r²SCAN predicts that EuGe$_7$Ir$_3$ in R-3c has a largest spin moment within a sphere of 6.65 μB, a mean spin splitting in the top 1 eV of filled states of 0.015 eV, a mean spin splitting in the bottom 1 eV of empty states of 0.012 eV, a largest spin polarisation of a current of 0.0 % and a best other order less best altermagnet of -1.2 meV per magnetic atom. r2SCAN+U gives ClFe$_3$O$_8$Pb$_4$ in P4/mmm a largest spin moment within a sphere of 3.88 μB. When ClFe3O8Pb4 (P4/mmm) is measured, the ordered moment is 3.94 μB (for Fe, 10 K, neutron powder diffraction). r²SCAN gives CoCr$_2$Pt$_8$ in C2/m a largest spin moment within a sphere of 2.99 μB. r2SCAN+U+rVV10 gives FeH$_2$I$_5$ in P2$_1$/m a largest spin moment within a sphere of 3.78 μB.